Computed values

Crystal  Symmetry  Method  Remark  ΔH_f [eV per atom]  expt.
orthorhombic SnSi2Ge3  Pmn2_1  r2SCAN meta-GGA  -  0.06  -
GaVGe2  P3m1  DFT (PBE)  doubtful: it includes the strain energy of another functional's geometry  0.17  -
γ′-TiCo3  -  DFT (PBEsol)  -  -0.26  -
triclinic In2Ga3AlAs5P  P1  PET-MAD-S 1.6+D3(BJ) (machine-learned potential)  -  -0.44  -
S phase (MgCuAl2)  -  DFT (PBEsol)  -  -0.19  formation enthalpy = -63.3 kJ/mol
ScInO3  R32  DFT (PBE)  doubtful: it includes the strain energy of another functional's geometry  -2.49  -
YTi2AlN4  P-42m  DFT (PBE)  doubtful: it includes the strain energy of another functional's geometry  -1.23  -
PdNiGe  P3m1  PET-OMat-S (machine-learned potential)  -  -0.30  -